Al1 As1, biaxially strained by -3% in the (001) plane; PBE+D3 (remark: without LO-TO splitting); highest optical phonon frequency at Γ: 374 1/cm [experiment: unstrained Al1 As1 (zinc blende, F-43m): highest zone-centre phonon 363 cm⁻¹ (Raman)]
ScNbO4 (space group P-4m2); MACE-MPA-0 (machine-learned potential) (remark: without LO-TO splitting); highest optical phonon frequency at Γ: 612 1/cm
SnO (space group Pmn21), +2.4% biaxial strain in the (010) plane, other dimensions held; rVV10 (remark: without LO-TO splitting); highest optical phonon frequency at Γ: 472 1/cm
Cu2InGaO4 (space group P-3m1), +1.2% biaxial strain in the (0001) plane; PBE (remark: without LO-TO splitting); highest optical phonon frequency at Γ: 687 1/cm
rhombohedral Cd1 Hg1 S1 Se1 (space group R3m), biaxially strained by -3% in the (0001) plane; revPBE (remark: without LO-TO splitting); highest optical phonon frequency at Γ: 262 1/cm
cubic Cl6 Cs2 Ge1 (space group Fm-3m), biaxially strained by -0.75% in the (001) plane; PBE (remark: without LO-TO splitting); highest optical phonon frequency at Γ: 284 1/cm
tetragonal N2 S1 Si1 Sr6 (space group P4/mmm); PBEsol (remark: without LO-TO splitting); highest optical phonon frequency at Γ: 439 1/cm
HfGeO4 (space group P-4m2); MACE-MPA-0 (machine-learned potential) (remark: without LO-TO splitting); highest optical phonon frequency at Γ: 708 1/cm
tetragonal Al1 As2 Ga1 (space group P-4m2), in the AlGaP2 lattice; PBEsol+D3 (remark: without LO-TO splitting); highest optical phonon frequency at Γ: 419 1/cm
S2 V1, 2D form, +3% equibiaxial in-plane strain; PBEsol+U (remark: without LO-TO splitting); highest optical phonon frequency at Γ: 437 1/cm
cubic Si1 Ta1 (space group Fm-3m); PBEsol (remark: without LO-TO splitting); highest optical phonon frequency at Γ: 371 1/cm
cotunnite-type CaF2; PBEsol (remark: without LO-TO splitting); highest optical phonon frequency at Γ: 418 1/cm [experiment: CaF2 (fluorite, Fm-3m): highest zone-centre phonon 320 cm⁻¹ (Raman spectroscopy)]
monoclinic La2 O7 Si2 (space group P21/m), +1.5% biaxial (001) strain at constant perpendicular cell length; r2SCAN (remark: without LO-TO splitting); highest optical phonon frequency at Γ: 1004 1/cm
trigonal Al1 Ga1 In1 Sb3 (space group P3m1); r2SCAN+D3(BJ) (remark: without LO-TO splitting); highest optical phonon frequency at Γ: 324 1/cm
Ge3N4 (space group P31c), at 8 GPa; PBEsol (remark: without LO-TO splitting); highest optical phonon frequency at Γ: 919 1/cm [experiment: Ge3N4 (Fd-3m) at ambient pressure: highest zone-centre phonon 856 cm⁻¹ (powder, Raman spectroscopy)]
AgAlTe2 (space group I-42d), +2.25% biaxial strain in the (001) plane; PBE (remark: without LO-TO splitting); highest optical phonon frequency at Γ: 298 1/cm